formula; symmetry; case; measured; method; remark; result
CuVO3; R3c, #161; gap: HSE06, wavelength: 240, period: 100, width: 30, height: 150; -; Meep, on r²SCAN+U with the gap of HSE06; -; "extinction ratio of the wire grid at 240 nm 49.7 dB; wire grid polarizer transmission (240 nm) 39 %"
NiAs-type BaO; -; -; BaO (Fm-3m): thermal conductivity 2.3 W/(m K) (300 K); Boltzmann equation in r²SCAN; -; "fraction of the phonon thermal conductivity carried by interband tunneling at room temperature (r2SCAN BTE) 4.22 %; ratio of maximum to minimum directional lattice thermal conductivity at room temperature from the Boltzmann transport equation with the r2SCAN functional 1.18; lattice thermal conductivity along the least conductive direction at room temperature (BTE, r2SCAN) 4.23 W/m·K; mean phonon Γ/ω (r2SCAN, 300 K) 4.2 %; κl,avg (300 K, phonon BTE, r2SCAN) 4.48 W/m·K"
Y2ZnAlSiAsO2; R3m, #160; -; -; r²SCAN+rVV10; -; magnetic moment per atom 0.00 μB per atom
SrInGaAs2; P63mc; (21-30) surface; -; r²SCAN; -; E_surf 0.72 J/m^2
Bi6TeO12; R-3; temperature: 900, bands: hse06, carriers: electrons, doping: 19; -; strained cells' levels (r²SCAN, without spin-orbit coupling); -; CBM deformation potential E_def 2.8 eV
Y2Si2O7; Fd-3m, #227; -; Y2Si2O7 (C2/m): volume 12.92 Å³/atom (280 K, diffraction); r²SCAN; -; V/N 10.1 Å³/atom
NiSiO3; R-3, #148; -; -; HSE06, on the structure from r²SCAN+U; -; ε_inf 3.69
Si5C2N4; Cm, #8; (13-3) surface; -; r²SCAN; -; E_surf 2.83 J/m^2
Mo2CuGa2Al3; P-4m2; -; -; revTPSS; -; "volumetric mass density 6.94 g cm⁻³; DOS(EF) 0.11 per eV per atom"
(NO)(B2F7); P1; (10-1) surface; -; r²SCAN+rVV10; perhaps lowered by a distortion; E_surf 0.19 J/m^2
Cd2Te3O8; C2/c, #15; temperature: 900, bands: hse06, carriers: holes, doping: 19; -; AMSET without the carriers' screening of phonons (r²SCAN's bands fitted to HSE06's, with spin-orbit coupling); -; "hole mobility at 900 K (AMSET) 0.0 cm²/(V s); AMSET-calculated p-type mobility at 900 K along the axis with the second-highest mobility 0.0 cm²/(V s); POP share of the total hole scattering rate at 900 K (pure crystal) 95 %; polar optical phonon scattering rate of holes in the pure crystal at 900 K 1540.4 per ps; hole mobility at p = 10¹⁹ cm⁻³ and 900 K (AMSET) 0.0 cm²/(V s); electrical conductivity σ computed with AMSET for 10¹⁹ cm⁻³ hole doping at 900 K 0.00 S/cm"
HgCl2; P42/mnm, #136; -; -; r²SCAN; -; magnetic moment per atom 0.00 μB per atom